Calculated properties

crystal  space group  case  experiment  functional  remark  result
Zn₇CdRh₈Sb₈  Fm3̄m, No. 225  (311) facet  -  r²SCAN+rVV10  -  γ_surf 1.3 J/m^2
Ga₁₀Zn₆Ge₉N₂₆  P3, No. 143  -  -  r2SCAN meta-GGA  -  elastic shear modulus 103 GPa; Young's modulus of elasticity 259 GPa
NiSi (nickel monosilicide)  P6/mmm, No. 191  -  NiSi (Pnma): band gap 0 eV (a metal, no gap)  r2SCAN meta-GGA  -  calculated band-gap energy 0.0 eV
Cu₄Ni₃CoV₄  P2/m, No. 10  -  -  r2SCAN meta-GGA  -  E_f -0.1 eV per atom
C15 HfZn2  Fd-3m  -  -  r2SCAN meta-GGA  -  magnetization M 0.3 μB per atom
Sm₁₈Si₄As₁₇  P3̄m1, No. 164  wavelength: 633, thickness: 10  -  r²SCAN, for the best-conducting or the mean polarisation  above a zero of ε1 at 0.57 eV that is too damped to count  lowest plasmon energy for the most conductive or the average polarisation 11.05 eV
Ag31Cu15Hg2(PO4)16  P1  -  -  r2SCAN meta-GGA  -  density 6.26 g/cc; formation energy ΔEcp relative to the most competing phases 77 meV per atom; E_coh per atom 4.24 eV per atom; density of states at the Fermi level 0.00 per eV per atom
La₃NaGeTe₃  I4₁32, No. 214  -  -  r²SCAN+rVV10  -  calculated band-gap energy 0.4 eV
TaTlO₃  R3m, No. 160  -  -  r2SCAN meta-GGA  -  E_f -2.4 eV per atom
IrHf₂ScGe₂  Cmcm, No. 63  -  -  r2SCAN meta-GGA  -  magnetization M 0.0 μB per atom
MoRe2B  Cmcm  -  -  r2SCAN meta-GGA  -  density 15.86 g/cc; formation energy ΔEcp relative to the most competing phases -16 meV per atom; E_coh per atom 7.01 eV per atom; density of states at the Fermi level 0.43 per eV per atom
Zr₃TeO₈  P1̄, No. 2  -  -  r2SCAN meta-GGA  -  cell volume per atom 12 Å³/atom
Nb₄KrF₂₂  P1, No. 1  -  -  r²SCAN+rVV10  -  density 3.69 g/cc; formation energy ΔEcp relative to the most competing phases 13 meV per atom; E_coh per atom 4.72 eV per atom
BiEr₄Sb₃  Pm3̄m, No. 221  (100) facet, slab: large  -  RPBE  -  H adsorption energy (RPBE) 0.82 eV; DFT-RPBE CO adsorption energy -0.50 eV; ΔE_H* − ΔE_CO* from RPBE 1.32 eV
Re₂Mo₃Ba₃Cs₂O₂₀  Cc, No. 9  -  -  r2SCAN meta-GGA  -  bulk modulus 33 GPa
AlGa₄N₅  I4̄m2, No. 119  -  Al0.2Ga0.8N (alloy, P63mc): optical gap 3.88 eV (film, n-type, on sapphire, from transmission cut-off near 320 nm, nominal composition, optical transmission)  HSE06 hybrid DFT  -  calculated minimum direct band gap 3.45 eV; calculated band-gap energy (incl. SOC) 3.44 eV